{"formula": "wurtzite GaAs", "sg": "P63mc", "case": "-3% biaxial strain in the (11-20) plane", "xc": "DFT-PBEsol", "volume [Å³/atom]": 22, "experiment": "unstrained GaAs (F-43m): volume = 22.59 Å³/atom (diffraction)"}
{"formula": "Pb2Hg2AsP2Sb", "sg": "C2", "xc": "r²SCAN+rVV10", "formation energy [eV/atom]": 0.2}
{"formula": "Rb2CuAuO4", "sg": "Amm2", "xc": "TASK", "mean electron effective mass [m_e]": 2.36}
{"formula": "Ca2Rh3Li", "sg": "R-3m", "xc": "PET-OMat-S (machine-learned potential)", "bulk modulus [GPa]": 82}
{"formula": "PbBrI", "sg": "R-3m", "case": "at a pressure of 3 GPa", "xc": "HSE06+D3", "remark": "without LO-TO splitting", "highest zone-center phonon frequency [cm-1]": 151}
{"formula": "Cs3Ag3P2", "sg": "R-3m", "xc": "BLYP", "calculated band gap [eV]": 1.6}
{"formula": "MnN", "sg": "I4/mmm", "xc": "DFT (LDA)", "net magnetic moment [μB/atom]": 0.0}
{"formula": "BeMg2Zn2Te5", "sg": "R3m", "case": "+2.4% uniaxial strain along [1-100], other dimensions held", "xc": "DFT-HSE06", "calculated band gap [eV]": 2.5}
{"formula": "Pd5AgV2", "sg": "I4/mmm", "xc": "DFT-r2SCAN", "remark": "not the ground state", "formation energy [eV/atom]": -0.2}
{"formula": "HfMo5", "sg": "P4/mmm", "xc": "HISS+SOC", "density of states within about 0.2 eV of the Fermi level [states/eV per atom]": 0.397}
{"formula": "SnGe4C7", "sg": "P3m1", "xc": "DFT-HSE06", "density of states within about 0.4 eV of the Fermi level [states/eV per atom]": 0.138}
{"formula": "TiZr2VN4", "sg": "Cmmm", "xc": "MACE-MPA-0 (machine-learned potential)", "shear modulus (Hill average) [GPa]": 114.2, "Young's modulus (Hill average) [GPa]": 295.1, "Poisson's ratio (Hill average)": 0.292, "longitudinal speed of sound in a polycrystal [km/s]": 7.797, "transverse speed of sound in a polycrystal [km/s]": 4.224, "elastic Debye temperature [K]": 632.1}
{"formula": "Na4OBrI", "sg": "I4mm", "xc": "DFT-PBEsol", "elastic constant C33 [GPa]": 40.51, "elastic constant C44 [GPa]": 8.93, "Poisson's ratio (Hill average)": 0.271, "longitudinal speed of sound in a polycrystal [km/s]": 3.561, "transverse speed of sound in a polycrystal [km/s]": 1.997, "elastic Debye temperature [K]": 233.1}
{"formula": "YPSe4", "sg": "P-1", "xc": "TASK", "calculated band gap [eV]": 2.3}
{"formula": "Al8P3As4Sb", "sg": "Pm", "xc": "DFT-HSE06", "mean distance from Al to its 4 nearest neighbours [Å]": 2.454}
{"formula": "Fr3Cs3H2Cl4", "sg": "C2/m", "xc": "DFT-r2SCAN", "lowest optical phonon at the zone centre (negative if imaginary) [cm⁻¹]": 24.91, "mean electronic relative permittivity": 2.528, "long-wavelength refractive index (mean over directions)": 1.590}
{"formula": "Ga2CuLiSe2S2", "sg": "C2", "case": "-1.2% (010) biaxial strain", "xc": "DFT-r2SCAN", "energy relative to the unstrained cell [meV/atom]": 1.373, "mean in-plane stress, positive in tension [GPa]": -0.907}
{"formula": "GaFe3Si2", "sg": "P6/mmm", "case": "+1.6% biaxial (0001) strain at constant perpendicular cell length", "xc": "DFT (LDA)", "density of states within about 0.4 eV of the Fermi level [states/eV per atom]": 0.617, "largest spin moment on one atom [μB]": 1.470}
{"formula": "Ti4NbC4", "sg": "I4/m", "xc": "DFT-PBEsol", "calculated band gap [eV]": 0.0}
{"formula": "Al3AuPd2", "sg": "P4/mmm", "case": "at the lattice parameters of Pd2NiAl3", "xc": "optB88-vdW", "density of states within about 0.2 eV of the Fermi level [states/eV per atom]": 0.239}
{"formula": "V2CuO4", "sg": "Fd-3m", "xc": "PET-OMat-S (machine-learned potential)", "remark": "not the ground state", "lowest optical phonon at the zone centre (negative if imaginary) [cm⁻¹]": -169.2}
{"formula": "Al3CoSc3Ge2", "sg": "P-62m", "case": "+1.5% (10-10) biaxial strain", "xc": "DFT-r2SCAN", "volume [Å³/atom]": 17}
{"formula": "Sr2Li3NaS4", "sg": "Cm", "xc": "DFT-PBEsol", "formation energy [eV/atom]": -1.6}
{"formula": "NbZrP2", "sg": "R3m", "xc": "DFT-PBEsol", "density of states within about 0.2 eV of the Fermi level [states/eV per atom]": 0.582, "mean Fermi velocity [10⁵ m/s]": 4.020, "shear modulus (Hill average) [GPa]": 80.59, "Young's modulus (Hill average) [GPa]": 208.2, "elastic constant C11 [GPa]": 251.9, "elastic constant C12 [GPa]": 89.39}
{"formula": "CdHg3Zn4S8", "sg": "P3m1", "xc": "DFT-r2SCAN", "lattice constant a [Å]": 3.972, "lattice constant c [Å]": 26.43, "density [g/cm³]": 5.668, "mean distance to the nearest neighbour [Å]": 2.403}
{"formula": "InB4PSb2As2", "sg": "P1", "xc": "PET-OMAD-S (machine-learned potential)", "formation energy [eV/atom]": 0.2}
{"formula": "TaHfSi2CGe3", "sg": "Cm", "xc": "DFT-PBEsol", "calculated band gap [eV]": 0.0}
{"formula": "InScN2", "sg": "Pmn2_1", "xc": "DFT-r2SCAN", "volume [Å³/atom]": 15}
{"formula": "Cu4NiPd", "sg": "P4/mmm", "xc": "DFT-HSE06", "bulk modulus [GPa]": 147}
{"formula": "Hf4SiGe3", "sg": "Pm", "xc": "DFT-PBEsol", "density of states within about 0.4 eV of the Fermi level [states/eV per atom]": 0.271, "shear modulus (Hill average) [GPa]": 82.80, "Young's modulus (Hill average) [GPa]": 208.8, "highest zone-centre vibration of the computed cell [cm⁻¹]": 354.2, "energy of mixing from HfSi and HfGe in the Pnma structure [meV/atom]": 4.904, "Poisson's ratio (Hill average)": 0.261}
{"formula": "HfRu2Si2", "sg": "I4/mmm", "xc": "SevenNet-0 (machine-learned potential)", "volume [Å³/atom]": 16}
{"formula": "Li4OI2", "sg": "I4/mmm", "xc": "DFT-PBEsol", "mean electron effective mass [m_e]": 0.66}